Computed values

DFT-r2SCAN run on Ga2Mn3Ni7Sc6 [No. 12] finished: energy lowering from the most stable collinear to a spiral spin structure = 16.7 meV per magnetic atom, spin rotation per unit length along the spiral propagation direction = 236 ° per nm, spin-spiral period = 15 Å, deviation from collinearity of the nearest mutually rotated spins in the spin spiral = 30 °
DFT-HSE06 run on CrN2W [No. 38] finished: calculated lowest direct bandgap = 0.06 eV
DFT-r2SCAN run on Hf2VN4 [Pnma] finished: mean atomic volume = 10.4 Å3/atom
DFT-r2SCAN run on Fe3Al (triiron aluminide) [No. 225] finished: enthalpy of formation = -0.14 eV per atom [measured: formation enthalpy = -78 kJ/mol (assessed experimental data)]
DFT-r2SCAN run on C4Co3FeLu2Y2 [No. 115] finished: bulk modulus B = 134 GPa
DFT-PBEsol run on CFe3Ti [No. 221] finished: total magnetic moment per atom = 0.00 μ_B/atom
DFT-r2SCAN run on FeB-type thorium monosilicide finished: shear modulus μ = 38 GPa, tensile modulus = 101 GPa
r²SCAN+rVV10 run on Pt2Se6SnV [No. 156] finished: mass density = 7.88 g/cm3, energy above the convex hull of competing phases = 125 meV per atom, atomisation energy per atom = 4.19 eV per atom, electronic density of states at the Fermi level N(EF) = 0.39 per eV per atom
r²SCAN+rVV10 run on PtSnS2 [I4/mmm] finished: enthalpy of formation = -0.25 eV per atom
DFT-HSE06 run on Al2As2BeTe [No. 156] finished: calculated E_gap = 2.14 eV
r²SCAN+U, by a search for non-collinear orders run on BaFe6O10 [No. 196] finished: total magnetization from a noncollinear calculation = 0.00 μB per formula unit
DFT-r2SCAN run on As4Ba2MoSn [No. 11] finished: mean atomic volume = 30.7 Å3/atom
DFT-r2SCAN run on BaCuF7Zn [No. 11] finished: enthalpy of formation = -2.75 eV per atom
r²SCAN+U run on C2CuMnO6 [No. 2] finished: enthalpy of formation = -1.55 eV per atom
r²SCAN+rVV10 run on ClRhSe3Si [No. 11] finished: calculated lowest direct bandgap = 1.52 eV
DFT-r2SCAN run on Ge3In2N4 [No. 164] finished: mean atomic volume = 15.3 Å3/atom